Computed values

Crystal  Space group  System  Theory  Remark  Result  experiment
Mo1 Nb1 Ni1 W1  F-43m  -  LAK  -  calculated energy band gap 0.00 eV  -
F2 O1 Sn2  C2/m  uniaxially strained by -1.5% along [001]  DFT (LDA)  -  volume 17.1 A^3/atom  unstrained F2 O1 Sn2 (C2/m): volume 18.87 Å³/atom (diffraction)
Pt1 Ru3  R-3m  -  DFT-PBE  -  volume 14.3 A^3/atom  -
F11 Mn6 O1  Amm2  -  DFT-r2SCAN  -  magnetic moment per atom 1.06 Bohr magnetons per atom  -
K2TaBiO6  Amm2  -  DFT (LDA)  doubtful: it includes the strain energy of another functional's geometry  enthalpy of formation -2.21 eV per atom  -
ZnTe  P6422  -  PET-MAD-S 1.6 (machine-learned potential)  without LO-TO splitting  top zone-centre optical mode 189 cm-1  ZnTe (zinc blende, F-43m): highest zone-centre phonon 177 cm⁻¹ (single crystal, 300 K, off-resonance Raman)
Ca2CoAg  P4/mmm  +2% biaxial strain in the (001) plane, other dimensions held  MACE-MPA-0 (machine-learned potential)  -  E(ε) − E(0) 4.600 meV atom⁻¹; average in-plane stress (tensile positive) 1.493 GPa  -
Ir2 O8 Ru1 Ti1  Cmm2  uniaxial [010] strain of +1.6%, laterally clamped  SCAN  -  near-Fermi-level density of states (DOS, window half-width ≈ 0.4 eV) 0.457 states/eV per atom  -
CeMg  Pm-3m  +2.4% uniaxial strain along [001], other dimensions held  PW91  without LO-TO splitting  top zone-centre optical mode 208 cm-1  -
N3 P2 Sc5  R-3m  -  DFT (LDA)  -  near-Fermi-level density of states (DOS, window half-width ≈ 0.2 eV) 0.261 states/eV per atom  -
CaSrTi2O6  P4/mmm  at 1.5 GPa  DFT-PBE  -  electron band mass 0.57 m0  -
ordered NbSe₀.₅S₀.₅  P-6m2  -  DFT-PBE  -  volume 16.8 A^3/atom  -
Si4 Ti1 V2 Zr1  Pmmm  -  optB88-vdW  -  near-Fermi-level density of states (DOS, window half-width ≈ 0.2 eV) 0.577 states/eV per atom  -
O5 Sn1 W1  Cm  -  PBE0@PBE  -  calculated energy band gap 4.78 eV  -
Al1 Cu2 In1 Se4  I-4  uniaxially strained by -3% along [100]  DFT-PBEsol  doubtful: the gap is so narrow that the bands may be inverted  orientationally averaged effective hole mass (harmonic average) 0.101 m0  -
Bi1 Sb1 Se3  -  2D sheet  DFT-HSE06  -  calculated energy band gap 1.18 eV  -
ordered PbS₀.₅Se₀.₅  P-4m2  -  DFT-PBE  -  volume 38.8 A^3/atom  -
IrSbTe  Pca21  -  PET-OMat-S+D3(BJ) (machine-learned potential)  -  enthalpy of formation -0.45 eV per atom  -
2H-silver  -  -  SCAN  -  near-Fermi-level density of states (DOS, window half-width ≈ 0.2 eV) 0.279 states/eV per atom; mean carrier speed at the Fermi energy 13.60 10⁵ m/s  -
germanium monoxide  P4/nmm  -  DFT-HSE06  -  calculated energy band gap 1.71 eV  -
W4Se5Te3  P3m1  -1.2% biaxial strain in the (0001) plane  PET-OMAD-S+D3(BJ) (machine-learned potential)  -  volume 19.9 A^3/atom  -
GaInN2  Cm  -  revPBE  doubtful: it includes the strain energy of another functional's geometry  enthalpy of formation 0.07 eV per atom  -
Ba2BiTaO6  Pmm2  +4.5% biaxial strain in the (001) plane  DFT-PBE  -  calculated energy band gap 1.87 eV  Ba2BiTaO6 (R-3): band gap 3.2 eV (film, 40 nm, optical absorption)
As1 Nb2 O10 Ta1  Pm  at 2.5 gigapascals  HSE06@PBE  -  calculated energy band gap 3.13 eV  -
Cd3 S1 Se1 Te1  I4mm  -  PET-OMat-S (machine-learned potential)  -  volume 24.9 A^3/atom  -
ordered Sc₀.₇₅Ga₀.₂₅N  C2/c  -  DFT-HSE06  doubtful: it includes the strain energy of another functional's geometry  ΔE relative to the Pmmm configuration 1.157 meV atom⁻¹  -
Br1 Cl1 Se1 V1  Imm2  -  PBE+D3(BJ)  -  near-Fermi-level density of states (DOS, window half-width ≈ 0.2 eV) 0.637 states/eV per atom; mean carrier speed at the Fermi energy 1.502 10⁵ m/s; spin polarization near the Fermi level 88.90 %; highest spin magnetic moment among all atomic sites 1.419 μB  -
Hf1 S6 Sn1 Zr1  P3m1  -1% equibiaxial strain in (0001)  GLLB-SC  -  calculated energy band gap 1.71 eV  -
Al2AsN  P4/mmm  -  DFT (LDA)  -  lowest optical phonon frequency at Γ (imaginary shown as negative) -324.2 cm-1  -
CSi6  R3m  -  GFN1-xTB (tight binding)  doubtful: so small a gap may close between the k-points  calculated energy band gap 0.03 eV  -
Fe₂AlB₂ MAB phase  -  +1% equibiaxial strain in (100)  DFT-PBE  -  near-Fermi-level density of states (DOS, window half-width ≈ 0.2 eV) 0.372 states/eV per atom; spin polarization near the Fermi level -5.78 %; highest spin magnetic moment among all atomic sites 1.392 μB; E(ε) − E(0) 2.143 meV atom⁻¹; average in-plane stress (tensile positive) 3.852 GPa  unstrained Fe2AlB2 (orthorhombic Fe2AlB2 type, Cmmm): ordered moment 1.4 μB (for Fe, neutron powder diffraction)
Fe1 Mn1 Ni1 Pd1  Pmmm  uniaxial [010] strain of +2%, laterally clamped  DFT-PBE  -  average distance from each atom to its closest neighbor 2.635 Å; shortest Mn–neighbor distance in the first coordination shell 2.635 Å; distance from Mn to its farthest first-shell neighbor 2.712 Å  -